First-principles data

BLYP run on MnFeCo (I4mm) (remark: doubtful) finished: density of states within about 0.2 eV of the Fermi level = 1.617 states/eV per atom, mean Fermi velocity = 2.390 10⁵ m/s, spin polarisation near the Fermi level = -29.59 %, largest spin moment on one atom = 2.001 μB
LDA run on CuGaSn2O6 (Pmm2) finished: magnetic moment = 0.0 μB/atom
PBEsol run on HfLiZr2 (Pmm2) finished: longest distance from Hf to its first shell of neighbours = 3.219 Å
PBE run on Ge2SiTa (P-4m2) finished: density of states within about 0.2 eV of the Fermi level = 0.768 states/eV per atom, mean Fermi velocity = 3.434 10⁵ m/s
MACE-MPA-0 (machine-learned potential) run on Al2CuIrNi2 (P-4m2) finished: formation energy = -0.1 eV/atom
MACE-MPA-0 (machine-learned potential) run on Al2Ni7Pb2 (P-6m2) finished: formation energy = 0.0 eV/atom
PBE run on O8Si3Ti (C2), lattice parameters set to Si3GeO8 values finished: mean distance to the nearest neighbour = 1.644 Å, mean distance from the Ti site to its 4 nearest neighbours = 1.814 Å
LDA run on AuO2Sc (R-3m) finished: formation energy = -2.5 eV/atom
PBEsol run on rock-salt PbTe (Fm-3m), +2.4% uniaxial strain along [001] finished: density = 8.163 g/cm³, mean distance to the nearest neighbour = 3.215 Å, shortest distance from Pb to its first shell of neighbours = 3.215 Å, longest distance from Pb to its first shell of neighbours = 3.295 Å, mean transverse strain = -0.075 % [lab value: unstrained PbTe (Fm-3m): density = 8.16 g/cm³ (given as specific gravity)]
PBEsol run on FeKLaO6Ta (P4mm), lattice parameters set to KLaAlTaO6 values finished: magnetic moment = 0.3 μB/atom
PBEsol run on TaNbO4 (P-421m) finished: formation energy = -2.7 eV/atom
PBE+D2 run on TiSi2O6 (C222), at 3 GPa finished: theoretical smallest direct gap = 4.327 eV
PBE run on ordered PbHf0.5Ti0.5O3 (I4/m) (remark: without LO-TO splitting) finished: highest zone-center phonon = 775 cm-1
r2SCAN run on ordered Nb0.5Ta0.5C (P4/mmm) (remark: without LO-TO splitting) finished: highest zone-center phonon = 594 cm-1
EAM (force field) run on CuNi (C2/m), uniaxial strain ε = -2.4% along [010] finished: volume = 11 Å³/atom
PBE+U run on Ba2YFe4O8 (Cmmm) finished: magnetic moment = 0.1 μB/atom
MS2 run on RuSi2 (Fm-3m), lattice parameters set to NiSi2 values finished: density of states within about 0.2 eV of the Fermi level = 0.607 states/eV per atom, mean Fermi velocity = 6.538 10⁵ m/s
MACE-MPA-0+D3(BJ) (machine-learned potential) run on In4TeSeS2 (P3m1) finished: shear modulus (Hill average) = 12.22 GPa, Young's modulus (Hill average) = 31.49 GPa, elastic constant C11 = 60.84 GPa, elastic constant C12 = 22.70 GPa, elastic constant C13 = 10.24 GPa, elastic constant C33 = 31.72 GPa
r2SCAN run on rock-salt ScN (Fm-3m) finished: bulk modulus = 213 GPa [lab value: bulk modulus = 221 GPa (powder, synchrotron XRD in a diamond anvil cell to 53.9 GPa)]
PBE run on triiron silicide (Fm-3m) finished: density of states within about 0.2 eV of the Fermi level = 0.763 states/eV per atom, mean Fermi velocity = 2.626 10⁵ m/s, spin polarisation near the Fermi level = -10.80 %, largest spin moment on one atom = 2.525 μB [lab value: ordered moment = 2.2 μB (D0_3 (AlFe3 type), for Fe, 0 K, C site)]
PBE run on Hf2N6Ti3V (Cm) finished: density of states within about 0.4 eV of the Fermi level = 0.403 states/eV per atom
r2SCAN+rVV10 run on C3Ge2Si4Zr (P3m1) finished: density of states within about 0.2 eV of the Fermi level = 0.276 states/eV per atom
EAM (force field) run on AuPd (R-3m), biaxial ε_∥ = +1%, (0001) plane finished: volume = 16 Å³/atom
PBE run on manganous iodide, 2D form, uniaxial ε = -2% along the shortest lattice translation finished: magnetic moment = 0.0 μB/atom